First-principles data

crystal, symmetry, case, experiment, method, remark, volume [Å³/atom]
Al₂CoSi, #194, -, -, WC, -, 13.3
TiZrHfTe₆, #149, -, -, optB88-vdW, -, 30.7
BeGeSb₂, #122, -, -, rMS-RPBEl, -, 25.9
Al₂SbBi, #122, -, -, DFT-LDA, -, 29.5
Au₂TaMg, #47, -, -, PET-MAD-S 1.6 (machine-learned potential), -, 17.2
CoNb, #51, -, -, rVV10, -, 14.4
Ga₃PAs₂, #36, -, -, GGA-PBEsol, -, 21.7
scheelite-type ZnCaF₄, -, -, volume 13.00 Å³/atom (diffraction), GGA-PBEsol, -, 12.6
Al₄NAs₃, #38, -, -, DFT-LDA, -, 18.7
Ge₇C, #38, -0.8% biaxial strain in the (001) plane, -, r²SCAN, -, 19.8
Zn₄BeSe₅, #160, -, -, r2SCAN+D3(BJ)-ATM, -, 21.4
AlAgNiZr, #164, -, -, r2SCAN+rVV10, -, 16.4
CdMgC₂N₄, #166, 1 + 1 superlattice, -, DFT-LDA, -, 11.6
Ga₂Sc₆C, #225, -, -, GGA-PBEsol, -, 18.8
NbTiC₂, #160, -, -, r²SCAN, -, 10.9
Zr₂CO, #166, -0.5% uniaxial strain along [0001], -, GGA-PBEsol, -, 12.3
dhcp palladium, -, +0.8% uniaxial strain along [11-20], unstrained Pd (Fm-3m): volume 14.75 Å³/atom (diffraction), HSE, -, 14.8
PbMgCs₂Se₄, #121, -, -, r²SCAN, -, 34.1
As4Se3SBr4, Cm, -, -, rVV10, -, 26.9
Zr3Ga, P63/mmc, -, -, WC, -, 20.0
ZnMgGeSe₃S, #1, -, -, WC, -, 23.5
CaAu2, Imma, -, volume 21.88 Å³/atom (diffraction), r²SCAN, -, 22.4
Al₄CN₂O, #121, at 3 GPa, -, GGA-PBEsol, -, 10.7
PdCoNb, #44, -, -, HSE, doubtful, 14.3